HSE06@PBE predicts that Cd1 Hg2 Te5 Zn2 [#8] has a computed bandgap of 1.17 eV.
HSE06@PBE predicts that α-quartz GeO2 [P3221] has a computed bandgap of 5.03 eV. Measurements on it find a band gap of 6.6 eV (hexagonal, quartz type).
LDA predicts that a (101) thin film of Ni1 Ru1 (around 8 Å thick, {111} surface in the parent cubic setting) has a computed bandgap of 0.00 eV.
B3LYP predicts that the (010) surface of AlTaN2O [Cc] (6.1 Å film) has a computed bandgap of 2.59 eV.
PBE0@PBE gives TlInIBr [P4mm] a computed bandgap of 2.90 eV.
PBE predicts that a 2D form of 2H-WSSe (4L) (remark: doubtful: the gap is so narrow that the bands may be crossed or inverted) has a computed bandgap of 0.04 eV. In the lab, WSSe (P3m1) shows an optical gap of 1.84 eV (film, 1 layer, photoluminescence band centre).
vdW-DF2 predicts that PtSe2 [C2/m] has a computed bandgap of 0.00 eV. Experiment gives PtSe2 (1T, P-3m1) a band gap of 0.62 eV (film, bilayer, scanning tunneling spectroscopy).
PBE0@PBE predicts that Bi2 S1 Sb2 Se3 Te2 [#6] has a computed bandgap of 1.09 eV.
HSE06@PBE gives Mo2WSn6 [C222] a computed bandgap of 0.52 eV.
PBEsol gives S1 Se1 Zn2 [#156] a computed bandgap of 1.44 eV.
HSE06@PBE gives a 2D form of Mo1 Se1 Te1 [#160] (2L) a computed bandgap of 1.20 eV.
HSE06 predicts that Al1 Ga1 Se3 [#9] has a computed bandgap of 2.49 eV.